Calculated properties

formula, space group, case, functional, remark, result, observed
hexagonal TlNbSe₂, No. 187, -, "r²SCAN, for the best-conducting or the mean polarisation", above a zero of ε1 at 0.33 eV that is too damped to count, energy of the lowest plasmon for the best-conducting or the mean polarisation 18.97 eV, -
Ag2Cr2O7, P-1, -, r²SCAN, -, volume 13.3 Å³/atom, volume = 13.74 Å³/atom (diffraction)
orthorhombic MgZnS₂, No. 33, -, HSE06, -, calculated band gap 3.97 eV, -
monoclinic BeSnAsP, No. 9, temperature: 900, r²SCAN, -, lattice thermal conductivity along c at 900 K by the Boltzmann equation in r2SCAN 7.12 W/(m K), -
orthorhombic trinickel diarsenide, No. 72, -, r²SCAN, -, density 8.20 g/cm³; energy above competing phases 30 meV/atom; cohesive energy 4.20 eV/atom; states at Fermi level 0.45 per eV per atom, Ni3As2 (tetragonal): density = 7.86 g/cm³ (273 K)
δ-titanium nitride, -, -, first-order quasi-harmonic phonons in HSE06 (with r²SCAN's k-mesh correction), -, "volume at 300 K with vibrations by HSE06 9.41 Å³ per atom; share of the positive part of the expansion at 300 K that modes with a negative Grüneisen parameter cancel, by HSE06 0.00 %", volume = 9.49 Å³/atom (diffraction)
chalcopyrite AgGaS2, I-42d, -, r²SCAN, -, "hole mass in the heaviest direction 1.30 mₑ; holes' distance to the next band at their edge 0.28 eV; holes' least distance to the next band, among the states near their edge 0.22 eV; distance from the holes' edge to the other spin's 0.00 eV", -
Nb2Si, I4/mcm, -, r²SCAN, -, shear modulus 108 GPa; Young's modulus 274 GPa, -
trigonal BaZrTeO₆, No. 163, -, "r²SCAN with the gap of HSE06, with independent particles", -, highest principal refractive index at 633 nm 1.87, -
ScNiSn, P-62m, -, r²SCAN, -, formation energy -0.64 eV/atom, -
osarsite (OsAsS), -, -, r²SCAN+rVV10, -, bulk modulus 190 GPa, -
Ag2MgSiTe4, I-4, "temperature: 900, bands: hse06, carriers: holes, doping: 19", phonons at Γ and the response to a field (r²SCAN), -, "static permittivity, as AMSET was given it 9.8; polar phonon's effective energy 23 meV", -
TiMo₂AlC₂ MAX phase, -, -, r²SCAN, -, net magnetic moment 0.00 μB/atom, -
hexagonal barium hexagallate, No. 186, -, HSE06, -, calculated band gap 4.09 eV, -
ScNbNi2Sn2, R3m, -, "strained cells' levels (r²SCAN, without spin-orbit coupling)", -, holes' deformation potential 2.3 eV, -
orthorhombic Al₂VO₅, No. 63, -, r²SCAN+U with independent particles and r²SCAN+U's gap, -, electronic permittivity by independent particles 4.52; absorption coefficient at 589 nm 0.60 per μm; limiting solar efficiency of a film 30 nm thick 1.3 %, -
orthorhombic Sc₂ZnN, No. 63, -, r²SCAN, -, "resistivity at 300 K of a square wire 8 nm wide in r2SCAN, with any correction for spin-orbit coupling 24.5 μΩ cm; Drude lifetime of the electrons at 300 K in r2SCAN, with any correction for spin-orbit coupling 14.1 fs; phonon-limited resistivity at 77 K by Ziman's formula in r2SCAN, with any correction for spin-orbit coupling 4.17 μΩ cm; plasma energy in r2SCAN, with any correction for spin-orbit coupling 2.92 eV; rise of the phonon-limited resistivity with temperature at 300 K in r2SCAN, with any correction for spin-orbit coupling 0.416 % per K; ratio of the highest to the lowest resistivity by direction 9.93", -
BiSbTe, Pnma, -, HSE06, -, calculated least direct gap 0.26 eV; density 7.55 g/cm³; energy above competing phases 64 meV/atom, -
orthorhombic Cd₃MnTe₄, No. 25, -, Boltzmann equation in r²SCAN, -, "share of the lattice thermal conductivity that is tunnelling between modes at 300 K by the Boltzmann equation in r2SCAN 1.47 %; mean width of the phonons, as a share of their frequency, at 300 K by the Boltzmann equation in r2SCAN 2.02 %", -
orthorhombic magnesium tin nitride, -, -, HSE06, -, calculated least direct gap 2.27 eV, "MgSnN2 (alloy, Fm-3m): band gap = 2.3 eV"
TiMn, Pm-3m, -, "Meep, on r²SCAN", -, contrast of the mask's dense lines 92.7 %; mask's difference in best focus between two pitches 16.4 nm, -
monoclinic Ti₃TaC, No. 12, -, r²SCAN, -, density 7.39 g/cm³; energy above competing phases 100 meV/atom; cohesive energy 6.28 eV/atom; states at Fermi level 1.02 per eV per atom, -
tavorite vanadium fluorophosphate, -, -, r²SCAN, -, volume 11.6 Å³/atom, -
Si2Te, Pmmn, -, "r²SCAN+rVV10, harmonic", -, "lowest optical phonon at Γ (negative if imaginary) by r2SCAN -35 cm⁻¹; highest phonon at Γ without the LO shift by r2SCAN 499 cm⁻¹; lowest phonon among the waves that double the cell (negative if imaginary) by r2SCAN -46 cm⁻¹; most imaginary phonon (negative, or 0 if there is none) by r2SCAN -46 cm⁻¹; top of the phonon spectrum by r2SCAN 504 cm⁻¹", -